formula, symmetry, case, functional, remark, result, lab value
InSb, P4/mmm, -, r²SCAN, -, lattice parameter a 3.069 Å; unit cell dimension c 12.27 Å; density ρ 6.796 g/cc; mean distance to the closest neighbouring atom 3.019 Å, "InSb (zincblende, F-43m): density 5.7751 g/cm³ (300 K)"
ScGeGaTe4, -, "atomically thin sheet, constrained to the ScGeSbTe4 lattice", PBE, -, DOS within ~0.2 eV of EF 0.399 states/eV per atom, -
lithium aluminum chloride LiAlCl4, -, atomically thin sheet, r²SCAN+rVV10, -, valence band maximum below the vacuum level 8.0 eV, -
strontium aluminum tantalum oxide Sr2AlTaO6, C2/m, under uniaxial strain of +1.5% in the [010] direction, r²SCAN, -, calculated band gap 4.1 eV, -
ordered In0.6Ga0.4P, R3m, under uniaxial strain of -1.5% in the [11-20] direction, PET-OMat-S (machine-learned potential), -, average volume per atom 24 A^3/atom, -
cadmium zinc tin oxide CdZnSn2O6, R3, -, MACE-MPA-0+D3(BJ) (machine-learned potential), without LO-TO splitting, highest optical phonon frequency at Γ 603 cm⁻¹, -
TiSiC2, Pm, -, PBE, -, harmonic average of the effective mass of holes over crystal directions 2.447 m₀, -
CrTaSe2Te2, P-6m2, -, rVV10, not the ground state, magnetic moment 0.3 μB per atom, -
Ga3PAsSb, P3m1, -, PBEsol, -, G_VRH 37.17 GPa; VRH Young's modulus 93.68 GPa; C11 117.9 GPa; C12 43.26 GPa; C13 32.18 GPa; C33 135.2 GPa, -
yttrium aluminum oxide YAlO3, R32, -, PBEsol, doubtful, harmonic average of the effective mass of holes over crystal directions 1.669 m₀, -
PtTa4C4Sn, P3m1, -, PBEsol, -, average volume per atom 16 A^3/atom, -
zinc-blende InP, F-43m, "[110], [001] shear strain component = +3.6%", PET-MAD-S 1.6 (machine-learned potential), without LO-TO splitting, highest optical phonon frequency at Γ 296 cm⁻¹, "InP (F-43m): highest zone-centre phonon 304 cm⁻¹ (at room temperature, by Raman scattering, on a single crystal)"
potassium bismuth titanium oxide KBiTi2O6, Amm2, -, PBEsol, doubtful, me* 2.63 m₀, -
Ga6PAs4Sb, R3, -, PBE, -, calculated band gap 0.1 eV, -
HfTiN2, P-6m2, -, PBEsol, -, average volume per atom 10 A^3/atom, -
SrCaZrCrO6, Pmmm, -, PBEsol, -, DOS within ~0.2 eV of EF 0.349 states/eV per atom; spin polarisation near the Fermi level 100 %; highest spin magnetic moment among all atomic sites 1.851 Bohr magnetons, -